Calculated properties

formula & space group & case & theory & result & expt. \\
\hline
D022 TiAl3 & - & +2% uniaxial strain along [110], other dimensions held & PW91 & density of states within about 0.2 eV of the Fermi level 0.466 states/eV per atom; mean Fermi velocity 4.391 10⁵ m/s & - \\
trigonal TaSiC2 & P3m1, trigonal & - & DFT (LDA) & density of states within about 0.2 eV of the Fermi level 0.498 states/eV per atom; mean Fermi velocity 3.307 10⁵ m/s & - \\
trigonal NbVB & P3m1, trigonal & - & DFT (r2SCAN) & density of states within about 0.2 eV of the Fermi level 0.693 states/eV per atom; mean Fermi velocity 3.539 10⁵ m/s; Drude plasma energy (mean over directions) 4.489 eV; Drude plasma energy (in the basal plane) 4.897 eV; Drude plasma energy (along c) 3.533 eV; resistivity times mean free path, ρλ (mean over directions) 9.549 10⁻¹⁶ Ω m² & - \\
L12 YPt3 & Pm-3m & +2% biaxial strain in the (001) plane, other dimensions held & DFT-PBE & density of states within about 0.2 eV of the Fermi level 0.761 states/eV per atom; mean Fermi velocity 3.758 10⁵ m/s; energy relative to the unstrained cell 15.32 meV/atom; mean in-plane stress, positive in tension 6.634 GPa & - \\
tetragonal NbRh & P4/mmm, tetragonal & - & DFT-PBE & density of states within about 0.2 eV of the Fermi level 0.808 states/eV per atom; mean Fermi velocity 6.205 10⁵ m/s; Drude plasma energy (mean over directions) 7.710 eV; Drude plasma energy (in the basal plane) 7.659 eV; Drude plasma energy (along c) 7.812 eV; resistivity times mean free path, ρλ (mean over directions) 5.632 10⁻¹⁶ Ω m² & - \\
Ta & Im-3m & at 12 GPa & DFT (r2SCAN) & density of states within about 0.2 eV of the Fermi level 1.193 states/eV per atom; mean Fermi velocity 6.545 10⁵ m/s & - \\
RuO2 & P42/mnm & - & DFT-PBE & density of states within about 0.2 eV of the Fermi level 0.558 states/eV per atom & - \\
NbSb2 & C2/m & - & DFT-PBE & density of states within about 0.2 eV of the Fermi level 0.162 states/eV per atom & - \\
bcc V & - & - & optB88-vdW & density of states within about 0.2 eV of the Fermi level 1.822 states/eV per atom; mean Fermi velocity 3.917 10⁵ m/s & - \\
α-NiS & P63/mmc & at 15 GPa & DFT-PBEsol & density of states within about 0.2 eV of the Fermi level 0.557 states/eV per atom; mean Fermi velocity 3.814 10⁵ m/s; Drude plasma energy (mean over directions) 4.819 eV; Drude plasma energy (in the basal plane) 4.178 eV; Drude plasma energy (along c) 5.896 eV; resistivity times mean free path, ρλ (mean over directions) 10.19 10⁻¹⁶ Ω m² & - \\
MgBNi3 & Pm-3m & - & DFT-PBEsol & density of states within about 0.2 eV of the Fermi level 0.748 states/eV per atom; shear modulus (Hill average) 52.03 GPa; Young's modulus (Hill average) 141.3 GPa; elastic constant C11 343.4 GPa; elastic constant C12 77.25 GPa; elastic constant C44 24.38 GPa & - \\
tetragonal Ta2Si & I4/mcm, tetragonal & at 12 GPa & DFT (r2SCAN) & density of states within about 0.2 eV of the Fermi level 0.482 states/eV per atom; Drude plasma energy (mean over directions) 3.581 eV; Drude plasma energy (in the basal plane) 3.269 eV; Drude plasma energy (along c) 4.135 eV; resistivity times mean free path, ρλ (mean over directions) 17.49 10⁻¹⁶ Ω m²; resistivity times mean free path, ρλ (in the basal plane) 18.96 10⁻¹⁶ Ω m² & - \\
tetragonal CdCu2S2 & I4/mmm, tetragonal & - & r2SCAN+rVV10 & density of states within about 0.2 eV of the Fermi level 0.277 states/eV per atom & - \\
Hf2TiC3 & Immm & on the lattice of Nb2TiC3 & DFT (LDA) & density of states within about 0.2 eV of the Fermi level 0.138 states/eV per atom & - \\
hexagonal close-packed Ag & - & +3% uniaxial strain along [1-100] & revPBE & density of states within about 0.2 eV of the Fermi level 0.288 states/eV per atom; mean Fermi velocity 13.40 10⁵ m/s; Drude plasma energy (mean over directions) 8.900 eV; resistivity times mean free path, ρλ (mean over directions) 8.716 10⁻¹⁶ Ω m²; uniaxial stress, positive in tension 2.476 GPa & unstrained Ag (Fm-3m): plasma energy 8.9 eV (Drude fit to optical data) \\
rock-salt ZrC & Fm-3m, cubic & at 1.5 GPa & DFT-PBE & density of states within about 0.2 eV of the Fermi level 0.151 states/eV per atom; mean Fermi velocity 5.646 10⁵ m/s & - \\